DFT (r2SCAN) run on AgSbSe2 [C2/c] finished: atomic volume = 24.8 Å3/atom
DFT (r2SCAN) run on orthorhombic Al3Cu2FeZrSc2 [Amm2, No. 38] finished: atomic volume = 16.6 Å3/atom
DFT (r2SCAN) run on tetragonal Ga2Nb2La [I4/mmm, No. 139] finished: atomic volume = 21.1 Å3/atom
DFT (r2SCAN) run on orthorhombic Ca2TlKF8 [Pmmm, No. 47] finished: atomic volume = 14.3 Å3/atom
DFT (r2SCAN) run on monoclinic Ag8TeSe2 [Cm, No. 8] finished: atomic volume = 21.0 Å3/atom
r2SCAN+rVV10 run on monoclinic C4H8N6O2 [P21/c, No. 14] finished: atomic volume = 8.3 Å3/atom; vs experiment: volume = 8.93 Å³/atom (295 K, diffraction)
DFT (r2SCAN) run on tetragonal NiMn2Cr [P4/mmm, No. 123] finished: atomic volume = 13.1 Å3/atom
DFT (r2SCAN) run on orthorhombic GaIn2AuBa [Imm2, No. 44] finished: atomic volume = 26.4 Å3/atom
DFT (r2SCAN) run on monoclinic V4Zr2Ge3C3 [C2/c, No. 15] finished: atomic volume = 13.1 Å3/atom
r2SCAN+U run on monoclinic CrMnSbF6 [C2/c, No. 15] finished: atomic volume = 16.3 Å3/atom
DFT (r2SCAN) run on tetragonal AgRu4Y5 [P4/mmm, No. 123] finished: atomic volume = 20.4 Å3/atom
r2SCAN+rVV10 run on tetragonal In2MgPo4 [I-42m, No. 121] finished: atomic volume = 37.7 Å3/atom
DFT (r2SCAN) run on hexagonal CaKBO3 [P63/mmc, No. 194] finished: atomic volume = 13.4 Å3/atom
r2SCAN+U run on triclinic NiLiNa2Cl6 [P1, No. 1] finished: atomic volume = 21.5 Å3/atom
DFT (r2SCAN) run on monoclinic Ta2TeSe2 [P21/m, No. 11] finished: atomic volume = 22.0 Å3/atom
DFT (r2SCAN) run on monoclinic In3PdMg [P21/c, No. 14] finished: atomic volume = 21.1 Å3/atom
DFT (r2SCAN) run on tetragonal Cd2PbBaF8 [I-4m2, No. 119] finished: atomic volume = 15.6 Å3/atom
DFT (r2SCAN) run on tetragonal NbRu2Ge [I4/mmm, No. 139] finished: atomic volume = 14.7 Å3/atom
r2SCAN+U run on monoclinic Cu3K2P4O12F4 [P21/c, No. 14] finished: atomic volume = 12.8 Å3/atom; vs experiment: volume = 12.69 Å³/atom (120 K, diffraction)
DFT (r2SCAN) run on Ru5RhGa6 [Immm] finished: atomic volume = 13.5 Å3/atom
DFT (r2SCAN) run on tetragonal Pt3Pd [I4/mmm, No. 139] finished: atomic volume = 15.2 Å3/atom
DFT (r2SCAN) run on monoclinic BaCsPO4 [P21/m, No. 11] finished: atomic volume = 20.4 Å3/atom
DFT (r2SCAN) run on tetragonal Ru2HoSi2 [I4/mmm, No. 139] finished: atomic volume = 16.4 Å3/atom; vs experiment: volume = 16.37 Å³/atom (diffraction)
DFT (r2SCAN) run on NbRh3In2 [P4/mmm] finished: atomic volume = 16.2 Å3/atom
r2SCAN+rVV10 run on triclinic C9H8N2S5 [P-1, No. 2] finished: atomic volume = 12.7 Å3/atom; vs experiment: volume = 13.12 Å³/atom (120 K, diffraction)
DFT (r2SCAN) run on orthorhombic Al5RhFe4 [Pmmm, No. 47] finished: atomic volume = 12.6 Å3/atom
r2SCAN+rVV10 run on Sr2CaZn2Ge2 [R-3m] finished: atomic volume = 27.7 Å3/atom
r2SCAN+U+rVV10 run on tetragonal CrMnTl2Br6 [I4/m, No. 87] finished: atomic volume = 28.7 Å3/atom
DFT (r2SCAN) run on MgAg2Al2 [C2/m] finished: atomic volume = 17.4 Å3/atom
r2SCAN+rVV10 run on RbPbZnBr5 [C2/c] finished: atomic volume = 35.7 Å3/atom
DFT (r2SCAN) run on tetragonal SrBaSi [P4/nmm, No. 129] finished: atomic volume = 37.3 Å3/atom
r2SCAN+rVV10 run on monoclinic SnInF3 [Cm, No. 8] finished: atomic volume = 19.2 Å3/atom